Computed values

Ba2Cu2BiAs in P-6m2, P-6m2 order with 50% unlike pairs / PBEsol / energy of formation: -0.64 eV per atom
MgCd3S2Se2 in R3m / SevenNet-l3i5 (machine-learned potential) / energy of formation: -0.80 eV per atom
orthorhombic In3Ni5 in Cmmm / r²SCAN / density of states within about 0.2 eV of the Fermi level: 0.566 states/eV per atom
tetragonal GaNi3Pt4 in I4/mmm / PBEsol (remark: doubtful) / magnetocrystalline anisotropy (positive for an easy axis): -0.080 meV/atom / magnetocrystalline anisotropy per volume (positive for an easy axis): -0.977 MJ/m³
rhombohedral perovskite AlBiO3, +2% (10-10) biaxial strain / r²SCAN / energy relative to the unstrained cell: 6.064 meV/atom / mean in-plane stress, positive in tension: 4.434 GPa
hexagonal Be3N2, +3% (0001) biaxial strain / DD-r2SCANH / calculated band gap: 5.60 eV [observed: Be3N2 (Ia-3): band gap 3.8 eV (film, ellipsometry)]
tetragonal Mo5W2Ta in P4_2/mmc / PBEsol / volume: 15.6 Å³ per atom
orthorhombic Hg2CdMgTe4 in Pmm2 / PET-OMAD-S (machine-learned potential) / volume: 34.2 Å³ per atom
tetragonal HgPdCs2Br6 in I4/mmm, -1% [100] uniaxial strain / DD-PBE0 / calculated band gap: 2.50 eV
LaRhP in I41md / r²SCAN / volume: 20.5 Å³ per atom
tetragonal InPt2Y2 in P4/mbm, -1.5% (001) biaxial strain / PBEsol / mean in-plane stress, positive in tension: -2.031 GPa
hexagonal ordered Zr1.5Ti1.5Sn in P-6m2 / MACE-MPA-0 (machine-learned potential) / energy of formation: -0.30 eV per atom
Ti3Hf3C4 in P3m1 / MACE-MPA-0 (machine-learned potential) / energy of formation: -0.75 eV per atom
monoclinic CrNbHfN3 in C2/c / MS-PBEl (remark: doubtful: it includes the strain energy of another functional's geometry) / energy of formation: -1.02 eV per atom
tetragonal Al4CuIr3 in I4/mmm, ordering with I4/mmm symmetry, 42% of pairs unlike / PBEsol / volume: 13.3 Å³ per atom
tetragonal Hg4MgSe2Te3 in I-4m2 / PBEsol / energy of formation: -0.29 eV per atom
orthorhombic Mg3IrTa4 in Pmmm / SevenNet-0 (machine-learned potential) / shear modulus (Hill average): 28.35 GPa / Young's modulus (Hill average): 79.40 GPa / Poisson's ratio (Hill average): 0.400 / longitudinal speed of sound in a polycrystal: 3.856 km/s / transverse speed of sound in a polycrystal: 1.572 km/s / elastic Debye temperature: 202.6 K
hexagonal PdBaS3 in P6_3/mmc / r²SCAN / volume: 23.3 Å³ per atom
orthorhombic ordered Hf0.5Zr0.5Mg2 in Immm / MACE-MPA-0 (machine-learned potential) / shear modulus (Hill average): 33.76 GPa / Young's modulus (Hill average): 84.65 GPa / Poisson's ratio (Hill average): 0.254 / longitudinal speed of sound in a polycrystal: 4.676 km/s / transverse speed of sound in a polycrystal: 2.687 km/s / elastic Debye temperature: 318.4 K
CdHgSSe in R3m / PET-OMat-S (machine-learned potential) / energy of formation: -0.38 eV per atom
rhombohedral Ni2Ru3 in R-3m / MACE-MPA-0 (machine-learned potential) / shear modulus (Hill average): 140.8 GPa / Young's modulus (Hill average): 355.5 GPa / elastic constant C11: 493.4 GPa / elastic constant C12: 170.3 GPa / elastic constant C13: 124.3 GPa / elastic constant C33: 433.6 GPa
hexagonal NbS2 in P6_3/mmc, initial space group P63/mmc / optPBE-vdW / energy of formation: -1.20 eV per atom [observed: NbS2 (phase not stated): formation enthalpy -356 kJ/mol, or -1.23 eV/atom (298.15 K)]
tetragonal AlPu3 in P4mm, +2.4% (001) biaxial strain / r²SCAN / calculated band gap: 0.00 eV
Cd2SnZn2Te5 in Cm, Cm order with 53% unlike pairs / HSE06 (remark: doubtful: it includes the strain energy of another functional's geometry) / energy relative to the Imm2 order: 2.600 meV/atom
orthorhombic Ir3RuO8 in Immm / PET-MAD-S 1.6 (machine-learned potential) / volume: 10.6 Å³ per atom
tetragonal PtErSb in P4_2/mmc / MS-PBEl / net moment: 0.89 μB per atom
rhombohedral SnLa2Br2 in R-3m, +1% (0001) biaxial strain / mBEEF / calculated band gap: 0.53 eV
ScSb3Se4Te2, 2D form, uniaxial strain ε_yy = +2%, y in-plane and ⊥ shortest lattice vector / LAK (remark: doubtful) / mean electron mass: 0.22 electron masses
rhombohedral B7N2P3As2 in R3m / r²SCAN / volume: 10.7 Å³ per atom
monoclinic TaAs2 in C2/m / r²SCAN / volume: 18.1 Å³ per atom
orthorhombic Hf4CN in Cmmm / optB88-vdW / calculated band gap: 0.00 eV
TiRuSb2O8 in Amm2 / SevenNet-0 (machine-learned potential) / volume: 13.1 Å³ per atom